According to r²SCAN, Sc3PtCu2Al3 (P-62m) has a volume of 17 Å³ per atom.

According to HSE06+D3(BJ), NbV2Se4Te2 (P3m1) has a calculated band gap of 0.0 eV.

According to r²SCAN, V4N3 (I4/mmm) (on the lattice of Nb4N3) has a density of states within about 0.2 eV of the Fermi level of 0.944 states/eV per atom.

At the PET-OMAD-S (machine-learned potential) level, MgZn2O3 (P3m1) shows a volume of 12 Å³ per atom.

According to GFN1-xTB (tight binding), ε-Ti2N (+2.4% biaxial strain in the (100) plane) has a volume of 12 Å³ per atom. In the lab, unstrained Ti2N (P42/mnm) shows a volume of 12.37 Å³/atom (diffraction).

At the r²SCAN level, Th4N2Sb2SO (C222) shows an onset of strong absorption (10 per μm) of 1.244 eV, a reflectance at 589 nm of 37.97 %, a refractive index at 589 nm of 3.885, an extinction coefficient at 589 nm of 1.091, a refractive index at 193 nm of 1.644 and an extinction coefficient at 193 nm of 1.750.

According to r²SCAN, Ag2InSbSe4 (Aem2) (remark: doubtful) has a hole mass (harmonic mean over directions) of 1.050 m_e.

According to SevenNet-l3i5 (machine-learned potential), Lu2Sc6SbAs7 (Imm2) has a formation energy of -1.3 eV per atom.

According to PBEsol+DMFT, W7Rh6 (R-3m) has a largest lasting moment of a d shell in the paramagnet of 0.044 μB, a largest instantaneous moment of a d shell of 1.284 μB and a mass enhancement of the quasiparticles of 1.044.

At the r²SCAN level, Na4Y2ScInS8 (C2/m) shows a shortest distance from Y to its first shell of neighbours of 2.720 Å and a longest distance from Y to its first shell of neighbours of 2.733 Å.

According to GGA-PBEsol, PbHfS3 (R3c) (-2.4% biaxial strain in the (0001) plane) has a mean electron effective mass of 0.35 electron masses.

At the GGA-PBEsol level, Cd4Cu2S5O (C2/m) (at 5 GPa) shows a density of states within about 0.4 eV of the Fermi level of 0.262 states/eV per atom.